We ran DFT (PBEsol) on rock-salt SnAs (space group Fm-3m) and found that its C44 is 23.34 GPa.
We ran EAM (force field) on WMoCuAl5 (space group P4/mmm) and found that its C44 is 42.35 GPa and its Poisson's ratio from the Hill-averaged bulk and shear moduli is 0.355.
When trigonal Sn₃STe₂ (space group P3̄m1, #164) is calculated with DFT (PBE), the C44 is 41.81 GPa, the Poisson's ratio from the Hill-averaged bulk and shear moduli is 0.246, the isotropic aggregate V_P is 3.666 km/s, the transverse sound velocity v_t of the polycrystalline aggregate is 2.126 km/s and the Debye temperature from elastic wave velocities is 226.0 K.
When tetragonal Pd₂InSb (space group P4/mmm, #123) is calculated with PET-OMat-S (machine-learned potential), the C44 is 23.03 GPa, the Poisson's ratio from the Hill-averaged bulk and shear moduli is 0.438, the isotropic aggregate V_P is 3.520 km/s, the transverse sound velocity v_t of the polycrystalline aggregate is 1.169 km/s and the Debye temperature from elastic wave velocities is 148.6 K.
We ran MACE-MPA-0 (machine-learned potential) on CrAlHfN3 (space group I4mm) and found that its C44 is 106.5 GPa, its Poisson's ratio from the Hill-averaged bulk and shear moduli is 0.295, its isotropic aggregate V_P is 6.805 km/s, its transverse sound velocity v_t of the polycrystalline aggregate is 3.671 km/s and its Debye temperature from elastic wave velocities is 567.9 K.
When cubic ZrPtGe (space group F4̄3m, #216) is calculated with DFT (PBEsol), the C44 is 78.93 GPa, the Poisson's ratio from the Hill-averaged bulk and shear moduli is 0.321, the isotropic aggregate V_P is 4.878 km/s, the transverse sound velocity v_t of the polycrystalline aggregate is 2.506 km/s and the Debye temperature from elastic wave velocities is 312.2 K.
We ran rev-vdW-DF2 on CoBr2 (space group P-3m1) and found that its C44 is 6.80 GPa, its maximum spin magnetic moment on a single atom is 2.409 μB and its Poisson's ratio from the Hill-averaged bulk and shear moduli is 0.302. In experiments on it, the ordered moment is 2.8 μB (for Co, by neutron diffraction).
When hexagonal ordered Si₀.₅Sn₀.₅ (space group P6₃mc, #186) is calculated with DFT (PBEsol), the C44 is 30.65 GPa, the Poisson's ratio from the Hill-averaged bulk and shear moduli is 0.244, the empirical Vickers hardness estimate is 5.809 GPa, the isotropic aggregate V_P is 5.004 km/s, the transverse sound velocity v_t of the polycrystalline aggregate is 2.912 km/s and the Debye temperature from elastic wave velocities is 321.1 K.
We ran PET-MAD-S 1.6 (machine-learned potential) on trigonal ZrTaNb₂N₄ (space group P3m1, #156) and found that its C44 is 175.7 GPa, its Poisson's ratio from the Hill-averaged bulk and shear moduli is 0.188, its isotropic aggregate V_P is 7.288 km/s, its transverse sound velocity v_t of the polycrystalline aggregate is 4.518 km/s and its Debye temperature from elastic wave velocities is 662.1 K.
When rock-salt VC (space group Fm-3m) is calculated with DFT (PBEsol), the C44 is 199.9 GPa, the Poisson's ratio from the Hill-averaged bulk and shear moduli is 0.217, the isotropic aggregate V_P is 10.31 km/s, the transverse sound velocity v_t of the polycrystalline aggregate is 6.200 km/s and the Debye temperature from elastic wave velocities is 991.2 K. Experiment gives it a Poisson's ratio of 0.22 (cubic).
When cubic Sn₃As₄ (space group P4̄3m, #215) is calculated with PBEsol+D3(BJ), the C44 is 33.24 GPa, the Poisson's ratio from the Hill-averaged bulk and shear moduli is 0.276, the isotropic aggregate V_P is 3.681 km/s, the transverse sound velocity v_t of the polycrystalline aggregate is 2.049 km/s and the Debye temperature from elastic wave velocities is 229.9 K.
We ran DFT (PBEsol) on cubic AuLiGa (space group F4̄3m, #216) and found that its C44 is 4.23 GPa, its Poisson's ratio from the Hill-averaged bulk and shear moduli is 0.467, its isotropic aggregate V_P is 2.896 km/s, its transverse sound velocity v_t of the polycrystalline aggregate is 0.726 km/s and its Debye temperature from elastic wave velocities is 94.04 K.